DFT results

crystal & symmetry & case & theory & result & observed \\
\hline
Cs$_{5}$KAsI$_{3}$ & Pmc2$_{1}$ & no spin & r2SCAN & atomic volume 57 Å³/atom & - \\
Al$_{3}$NbO$_{6}$ & C2/m & no spin & r2SCAN & atomic volume 10 Å³/atom & - \\
Li$_{2}$V$_{3}$O$_{5}$ & C2/m & - & r2SCAN+U & atomic volume 9 Å³/atom & - \\
TiReO4 & No. 65 & - & r2SCAN & highest magnetic moment on any atom 0.87 μB; saturation magnetic polarisation J$_{s}$ 0.00 T; spin polarization ratio at the Fermi energy (absolute value) 0.00 %; FM stabilisation energy against the most favourable competing order -239.2 meV per magnetic atom & - \\
La$_{2}$MoO$_{6}$ & P$\bar{3}$m1 & - & HSE06 & calculated minimum direct band gap 3.53 eV; calculated band gap with SOC 3.45 eV & La2MoO6 (I-42m): band gap 3.65 eV (powder, absorption edge from reflection spectrum) \\
BaLa$_{2}$MnO$_{6}$ & Immm & - & r2SCAN+U & calculated minimum direct band gap 2.03 eV & - \\
CSb3 & P321 & - & r2SCAN+rVV10 & atomic volume 26 Å³/atom & - \\
AuInMoS$_{4}$ & P2$_{1}$ & - & r2SCAN+rVV10 & heat of formation -0.6 eV atom⁻¹ & - \\